Calculated properties

We ran HSE on Nb3CrC4 (Pm-3m) (-1% biaxial strain in the (001) plane) and found that its average DOS within approximately ±0.2 eV of the Fermi level is 0.248 states/eV per atom, its spin polarisation near the Fermi level is -18.78 %, its max. atomic spin moment m_s is 2.477 μB, its energy difference ΔE with respect to the unstrained lattice is 4.876 meV atom⁻¹ and its half-trace of the in-plane stress tensor (compression negative) is -7.566 GPa.
When ZnAg2SiO4 (No. 82) is calculated with HSE, the formation enthalpy is -1.5 eV per atom.
We ran r²SCAN on Mo2NbTaP4 (No. 25) and found that its average DOS within approximately ±0.2 eV of the Fermi level is 0.412 states/eV per atom.
When Ti2WTaC4 (No. 25) is calculated with PET-OMat-S (machine-learned potential), the formation enthalpy is -0.2 eV per atom.
When Al2La6O (No. 225) (uniaxial strain ε = +1.5% along [110]) is calculated with r²SCAN+SOC, the average DOS within approximately ±0.2 eV of the Fermi level is 0.908 states/eV per atom, the energy difference ΔE with respect to the unstrained lattice is 1.258 meV atom⁻¹ and the σ (uniaxial, tension positive) is 0.931 GPa.
We ran r²SCAN+D3(BJ) on Be6S5O (No. 157) (+1.6% biaxial (0001) strain at constant perpendicular cell length) and found that its static ε_r is 8.
We ran DFT-LDA on monoclinic WZnO4 (uniaxial strain ε = +1% along [010]) and found that its energy difference ΔE with respect to the unstrained lattice is 0.488 meV atom⁻¹ and its σ (uniaxial, tension positive) is 1.569 GPa.
When Ni4NbV3 (I4/mmm) is calculated with r²SCAN+rVV10, the average DOS within approximately ±0.2 eV of the Fermi level is 0.911 states/eV per atom.
When LaSc2Ga3 (P4/mmm) (+1.6% biaxial strain in the (001) plane, other dimensions held) is calculated with PET-OMAD-S (machine-learned potential), the lowest optical phonon frequency at Γ (imaginary shown as negative) is 75.09 cm^-1.
When Li4ZnN2 (R-3m) is calculated with PET-OMat-S (machine-learned potential), the formation enthalpy is -0.4 eV per atom.
When Ag2LiPd3Sc6 (No. 71) is calculated with SevenNet-0 (machine-learned potential), the bulk modulus K is 83 GPa.
We ran r²SCAN on Tl4CdP4S (No. 160) (P = 1 GPa) (remark: without LO-TO splitting) and found that its highest phonon wavenumber at q = 0 (without LO–TO splitting) is 314 cm^-1.
When IrZrP (No. 216) is calculated with r²SCAN, the bulk modulus K is 181 GPa.
When ZnCo2ZrHf (No. 44) ([010] axis strained by +2.25%, remaining dimensions unchanged) is calculated with r²SCAN, the average nearest-neighbor distance ⟨d_NN⟩ is 2.483 Å, the shortest Hf–neighbor distance in the first coordination shell is 2.625 Å and the first-shell Hf bond distance (max.) is 3.389 Å.
We ran DFT-LDA on HgMgLi2As2 (No. 115) and found that its average volume per atom is 19 Å3/atom.
When InCu2Co (No. 123) (lattice fixed to that of PdCu2In) is calculated with r²SCAN, the average nearest-neighbor distance ⟨d_NN⟩ is 2.732 Å and the average Co-site bond length (12 nearest neighbors) is 2.740 Å.
When CdMgO2 (No. 59) is calculated with MACE-MPA-0 (machine-learned potential) (remark: without LO-TO splitting), the highest phonon wavenumber at q = 0 (without LO–TO splitting) is 483 cm^-1.
When Au2ZnCl4 (I-42m) is calculated with HSE (remark: without LO-TO splitting), the highest phonon wavenumber at q = 0 (without LO–TO splitting) is 274 cm^-1.
We ran WC on MgBaNF (No. 129) (remark: doubtful: it includes the strain energy of another functional's geometry) and found that its formation enthalpy is -1.9 eV per atom.
We ran GW (G0W0 from r²SCAN) on ZnGaInO4 (No. 160) (+3% [0001]/[11-20] shear strain) and found that its calculated E_gap is 3.1 eV. In the lab, unstrained ZnGaInO4 (R-3m) shows a band gap of 3.5 eV (single crystal).
We ran GGA-PBEsol on orthorhombic LuLaO3 and found that its lowest optical phonon frequency at Γ (imaginary shown as negative) is 71.52 cm^-1, its mean electronic dielectric constant ε_∞ is 4.779 and its static refractive index n(0) averaged over directions is 2.186.
We ran r²SCAN on w-BN (uniaxial strain ε = +2.4% along [11-20]) and found that its average volume per atom is 6 Å3/atom. In the lab, unstrained BN (F-43m) shows a volume of 5.91 Å³/atom (diffraction).
We ran HSE on La2AsO2 (I4/mmm) (on the lattice of Y2AsO2) and found that its lowest optical phonon frequency at Γ (imaginary shown as negative) is 130.5 cm^-1.
We ran GGA-PBEsol on FeV3 (No. 223) (biaxial ε_∥ = -0.75%, (001) plane) and found that its lowest optical phonon frequency at Γ (imaginary shown as negative) is 182.5 cm^-1.